We ran HSE06 on Al1 Mo4 W1 (C2/m) (biaxially strained by -2% in the (001) plane) and found that its cell volume per atom is 15.0 Å³ per atom.
We ran r2SCAN on In1 Pd1 Ti6 (Pm-3) (at 1.5 gigapascals) and found that its cell volume per atom is 16.7 Å³ per atom.
When S1 Te1 V1 (P2/m) is calculated with LDA (remark: doubtful), the cell volume per atom is 19.6 Å³ per atom.
We ran rigid-ion Morse (force field) on rhombohedral zinc germanate and found that its cell volume per atom is 13.2 Å³ per atom. In experiments on it, the volume is 13.41 Å³/atom (diffraction).
We ran r2SCAN on Mo6 Pb1 Sn1 (P4/mmm) and found that its cell volume per atom is 17.0 Å³ per atom.
When Ag1 Co4 Ni1 (P-6m2) is calculated with PBEsol, the cell volume per atom is 11.6 Å³ per atom.
When Al4GaN5 (I-4) is calculated with r2SCAN, the cell volume per atom is 10.6 Å³ per atom.
We ran MACE-MPA-0 (machine-learned potential) on Au1 O2 Sb1 (R-3m) (biaxially strained by -2% in the (0001) plane) and found that its cell volume per atom is 17.2 Å³ per atom.
We ran PBEsol on Bi2 Ca1 O6 Zr1 (P-6m2) and found that its cell volume per atom is 15.6 Å³ per atom.
When Cu6 Ni2 Ta1 (C2/m) is calculated with r2SCAN, the cell volume per atom is 12.0 Å³ per atom.
When Ru1 W2 (I4/mmm) is calculated with r2SCAN+rVV10, the cell volume per atom is 15.2 Å³ per atom.
We ran MACE-MPA-0 (machine-learned potential) on BaZn2Bi2 (I4/mmm) (+1.5% uniaxial strain along [110]) and found that its cell volume per atom is 29.2 Å³ per atom.
When C2H6O6 (P21/c) (at 3 gigapascals) is calculated with HSE06+D3, the cell volume per atom is 7.4 Å³ per atom. Experiment gives C2H6O6 (P21/c) at ambient pressure a volume of 8.73 Å³/atom (100 K, diffraction).
When Zr3GeO8 (I-42m) is calculated with r2SCAN, the cell volume per atom is 11.0 Å³ per atom. Measurements on Zr3GeO8 (I-42m) find a volume of 10.91 Å³/atom (diffraction).
We ran HSE06 on silver tetracyanoborate (AgBC4N4) (P-43m) (-1.6% [001] uniaxial strain) and found that its cell volume per atom is 19.3 Å³ per atom.
When dihafnium selenide (Hf2Se) (P63/mmc) is calculated with r2SCAN, the cell volume per atom is 20.9 Å³ per atom.
When Ag6 Si2 Sr1 (P4/mmm) is calculated with r2SCAN, the cell volume per atom is 19.0 Å³ per atom.
We ran r2SCAN on Cr1 Mo2 N4 Nb1 (P-3m1) and found that its cell volume per atom is 9.7 Å³ per atom.
We ran r2SCAN on Ag1 O6 Sr2 W1 (C2/m) (+1.2% [001] uniaxial strain) and found that its cell volume per atom is 13.9 Å³ per atom.
We ran r2SCAN on osmium trioxide (OsO3) (P6/mmm) and found that its cell volume per atom is 10.3 Å³ per atom.
When Ge3 Sc5 (P63/mcm) (+2.4% [1-100] uniaxial strain) is calculated with r2SCAN+rVV10, the cell volume per atom is 20.2 Å³ per atom.
When B2 Ca1 La1 Ni6 Pt2 (P6/mmm) (biaxially strained by +1% in the (0001) plane) is calculated with PET-OMat-S (machine-learned potential), the cell volume per atom is 13.9 Å³ per atom.
We ran MACE-MPA-0 (machine-learned potential) on Pd2 Ti1 (I4/mmm) (-3% [100] uniaxial strain) and found that its cell volume per atom is 15.6 Å³ per atom.
We ran HSE12s on Ca8Co (Fm-3m) (-1.5% uniaxial strain along [110]) and found that its cell volume per atom is 38.9 Å³ per atom.